Computed values

## CsCuO2 [Cmcm]
r2SCAN+U results
volumetric mass density: 4.33 g/cm^3

## MnNbO4 [I41md]
r²SCAN results
enthalpy of formation: -2.55 eV per atom

## rhombohedral Cr5Cs12O16F7 [R-3m]
r2SCAN+U results
remark: the magnetic order is undecided
magnetic moment per atom: 0.07 μ_B/atom

## O′3-type Co2Na3SbO6
r²SCAN results
maximum atomic magnetic moment μ_max: 2.58 Bohr magnetons
energetic preference for ferromagnetism over the lowest-lying alternative ordering: -249 meV per magnetic atom
expt.: ordered moment = 1.79 μB (for Co, 1.5 K, neutron powder diffraction)

## hexagonal GdN3H6 [P6_322]
r2SCAN+rVV10 results
magnetic moment per atom: 0.00 μ_B/atom

## InAlO3 [P63/mmc]
DD-r2SCANH with spin-orbit coupling results
calculated band-gap energy: 5.44 eV

## monoclinic CoMgTb2O6 [P2_1/c]
r2SCAN+U results
enthalpy of formation: -2.92 eV per atom

## orthorhombic YbCsI3 [Pnma]
r2SCAN+rVV10 results
cell volume per atom: 42.4 Å3/atom

## orthorhombic FeWSi [Cmcm]
r²SCAN results
compression modulus: 269 GPa

## rhombohedral RuCrCl6 [R3], element: Ru
PBEsol+U+V (U and V by linear response) results
maximum atomic moment m_max within PBEsol+U+V: 2.89 Bohr magnetons

## rhombohedral Ba2OS [R-3m]
r²SCAN results
volumetric mass density: 5.03 g/cm^3
formation energy with respect to competing phases: 87 meV/atom
cohesion energy: 4.97 eV per atom

## orthorhombic CuRh2Si [Pnma]
r²SCAN results
cell volume per atom: 13.1 Å3/atom

## cubic CaB6 (calcium hexaboride) [Pm-3m]
GGA-PBE results
magnetic moment per atom: 0.00 μ_B/atom

## cubic PdFeRbF6 [F-43m]
HSE results
maximum atomic magnetic moment μ_max: 4.08 Bohr magnetons
magnetization: 0.25 T

## orthorhombic BeIr2Si [Pmn2_1]
a learned potential, which relaxed it where DFT didn't results
volume from machine-learning force field relaxation without DFT refinement: 12.45 Å3/atom
formation energy E_f from a purely MLIP-based relaxation: -0.497 eV per atom
MLIP E_hull (MLIP-relaxed structure): 206 meV/atom

## rhombohedral AlNi12 [R-3]
r²SCAN results
cell volume per atom: 10.7 Å3/atom

## LT-zirconium molybdate
r²SCAN results
volumetric mass density: 3.42 g/cm^3
formation energy with respect to competing phases: 8 meV/atom
cohesion energy: 6.13 eV per atom
expt.: ZrMo2O8 (phase not stated): density = 3.9 g/cm³

## L12 Pt3Hf [Pm-3m]
GGA-PBE results
modulus of elasticity in shear: 111 GPa
Young's modulus: 286 GPa

## tetragonal NdOI [P4/nmm]
GGA-PBE results
cell volume per atom: 29.0 Å3/atom

## GdCuZn [Imm2]
GGA-PBE results
maximum atomic magnetic moment μ_max: 7.01 Bohr magnetons
magnetization: 0.01 T
modulus of the electron spin polarization P(EF): 3 %
energetic preference for ferromagnetism over the lowest-lying alternative ordering: -10 meV per magnetic atom

## Tm2O3 [R-3c]
HSE results
remark: 4f levels left out
calculated band-gap energy: 6.17 eV
expt.: Tm2O3 (Ia-3): band gap = 5.4 eV (optical edge)

## rhombohedral KSb2O3Br [R3m]
r2SCAN+rVV10 results
magnetic moment per atom: 0.00 μ_B/atom

## Ra2NbWO6 [Fm-3m]
r2SCAN+U results
magnetic moment per atom: 0.00 μ_B/atom

## monoclinic VFe2O5 [C2/c], transition: Néel
r2SCAN+U fit to orders results
Curie-Weiss temperature from energy mapping: -177 K
spin-wave bandwidth from exchange constants fitted to magnetic orderings: 61 meV
spin-wave velocity (total-energy mapping): 14.8 km/s